DFT results

Q: What does GFN1-xTB (tight binding) give for ordered In0.5Ga0.5N in #122 ((001) in-plane biaxial strain of -0.5%)?
A: The average volume per atom is 15 Å^3/atom.

Q: What does RPA@r2SCAN give for AuTa in #129?
A: The enthalpy of formation is -0.1 eV/atom.

Task: estimate the OFR2 result for AgLiO6Ta2 in #146 (remark: doubtful).
Answer: hole conductivity effective mass (directional harmonic mean) 1.912 m0

Q: What does DFT-HSE06 give for Lu2NO in #166?
A: The average DOS within approximately ±0.2 eV of the Fermi level is 0.197 states/eV per atom and the average v_F is 9.343 10⁵ m/s.

Task: estimate the r2SCAN+D3(BJ) result for Sc3AsS2Se4 in Cm (+0.75% uniaxial strain along [010]).
Answer: a 18.56 Å, lattice constant b 3.772 Å, unit cell dimension c 6.546 Å, density ρ 4.303 g/cm3, average distance from each atom to its closest neighbor 2.539 Å and d_min(As–first shell) 2.414 Å

Task: estimate the WC result for CaO2 in #63.
Answer: average volume per atom 14 Å^3/atom

Q: What does DFT (LDA) give for Ag2AlGaSe6Zn2 in #1 (remark: doubtful: the gap is so narrow that the bands may be crossed or inverted)?
A: The calculated E_g^dir is 0.161 eV.

Q: What does DFT-PBEsol give for CaNiCu in Imma (remark: without LO-TO splitting)?
A: The highest optical phonon frequency at Γ is 235 cm⁻¹.

Q: What does DFT-PBEsol give for PbPt4 in #87?
A: The average DOS within approximately ±0.2 eV of the Fermi level is 0.814 states/eV per atom, the G_Hill is 14.37 GPa, the VRH Young's modulus is 42.16 GPa, the second-order elastic constant C11 is 240.7 GPa, the second-order elastic constant C12 is 197.8 GPa and the second-order elastic constant C13 is 193.8 GPa.

Task: estimate the DFT-r2SCAN result for FeB-type HfSi ((100) in-plane biaxial strain of +1%).
Answer: a 6.811 Å, lattice constant b 3.811 Å, unit cell dimension c 5.278 Å, density ρ 10.01 g/cm3, average distance from each atom to its closest neighbor 2.591 Å and d_min(Si–first shell) 2.474 Å
Measurements on HfSi (Pnma) find a = 6.889, b = 3.772, c = 5.223 Å (diffraction, on the paper's own axes). Measurements on unstrained HfSi (Pnma) find a density of 10.28 g/cm³ (X-ray).

Task: estimate the HISS result for O3Rb2Te in #150.
Answer: frequency of the lowest Γ-point optical mode (negative values denote imaginary frequencies) 57.06 cm⁻¹

Q: What does DFT-PBEsol give for CNb4PSb2 in #164?
A: The average volume per atom is 17 Å^3/atom.

Task: estimate the DFT (LDA) result for Mg2CdZnTe4 in R3m (remark: doubtful: it includes the strain energy of another functional's geometry).
Answer: enthalpy of formation -0.5 eV/atom

Task: estimate the MACE-MPA-0 (machine-learned potential) result for IO6Sr2Tl in #146.
Answer: average volume per atom 18 Å^3/atom

Task: estimate the DFT-PBEsol result for AlCZr3 in #221.
Answer: bulk modulus K 145 GPa

Q: What does DFT (LDA) give for Ca3Hg2Ga in P4/mmm?
A: The enthalpy of formation is -0.6 eV/atom.

Q: What does DFT-PBEsol give for CdNi4Sc in #216?
A: The frequency of the lowest Γ-point optical mode (negative values denote imaginary frequencies) is 129.8 cm⁻¹.

Q: What does DFT-PBEsol give for CaScNi2As2 in P-3m1 (on the lattice of CaYNi2As2)?
A: The ρ_0λ along c is 81.28 10⁻¹⁶ Ω m².

Task: estimate the LC-ωPBE result for PtRb2 in #225 (in the Cs2Pt lattice).
Answer: calculated band gap 5.9 eV

Q: What does Stillinger-Weber (force field) give for Cd2S3Se2Zn3 in #160?
A: The G_Hill is 34.10 GPa, the VRH Young's modulus is 88.73 GPa, the second-order elastic constant C11 is 120.5 GPa, the second-order elastic constant C12 is 52.78 GPa, the second-order elastic constant C13 is 48.01 GPa and the second-order elastic constant C33 is 129.8 GPa.

Q: What does SG4 give for Br2Cl2F4KRb3 in #38?
A: The average electronic part of the relative permittivity is 2.677 and the long-wavelength refractive index n_∞ averaged over polarisation directions is 1.636.

Task: estimate the DFT-r2SCAN result for AsLa2S in #123.
Answer: enthalpy of formation -2.2 eV/atom

Task: estimate the DFT-PBEsol result for AsBaFZn in #129.
Answer: average volume per atom 21 Å^3/atom

Task: estimate the TM result for BaNb2O6 in #123.
Answer: enthalpy of formation -2.9 eV/atom